Si(111) terminated with 2/3 I and 1/3 H was studied in GGA-PBEsol (remark: counted from the hydrogen-terminated face), where its Δ(surface stress) equals -0.498 N/m.
Zr6Au2O (P21/c) was studied in r²SCAN, where its volume per atom equals 20 Å^3/atom.
fourfold-coordinated vacancy adjacent to Ti and Sr in HfO2 at Δμ(O) = −3 eV was studied in VASP (PBEsol, Makov-Payne), where its thermal ionisation energy of the first trapped electron equals 1.08 eV, its relaxation energy E_rel of the first electron equals 0.894 eV and its correlation energy (U) equals 0.573 eV.
Ca5Sb3 (P63/mcm) was studied in GGA-PBE, where its largest site-resolved magnetic moment equals 0.06 μ_B, its saturation magnetization equals 0.04 T, its absolute value of the spin polarization at EF equals 24 % and its energy of the lowest non-ferromagnetic order relative to the ferromagnetic state equals 9 meV per magnetic atom.
Within r2SCAN+rVV10, LaRuSi(001) surface (P4/nmm) is found to have a surface energy σ of 0.6 J/m2.
GaIn3As4 strained by +0% and capped with MgCd3SSe3, cation layer first was studied in GGA-PBEsol, where its magnitude of the barrier strain equals 0.0115 %.
Within r²SCAN, Ca2V2O7 (C2/m) is found to have a magnetic moment per atom of 0.0 μB per atom.
Within a learned potential, on slabs that it relaxed and DFT didn't, LiCuTa2S4 (R-3m) is found to have a ⟨γ⟩_Wulff (MLIP-relaxed slabs, not DFT-relaxed) of 1.25 J/m2, a surface area share of the dominant form in the equilibrium morphology (slabs relaxed by ML potential, not DFT) of 38 %, a flatness of the Wulff construction from slabs optimized with a machine-learned interatomic potential and not with DFT of 1.55, an equilibrium morphology elongation (slabs optimised with an ML potential, not with DFT) of 1 and an equilibrium morphology sphericity (slabs optimised by ML potential, not by DFT) of 0.89.
Rh3Sb2Te6 (R-3) was studied in r²SCAN, where its volume per atom equals 25 Å^3/atom.
LiAuF6 (R-3) was studied in r²SCAN, where its calculated E_gap equals 2.6 eV.
Within r2SCAN+rVV10, CaF2 (Fm-3m) is found to have a volume per atom of 13 Å^3/atom. Experimentally, CaF2 (Fm-3m) has a volume of 13.50 Å³/atom (100 K, diffraction).
Bi2TeO6 (Cmce) was studied in HSE, where its calculated min. direct gap equals 2.86 eV.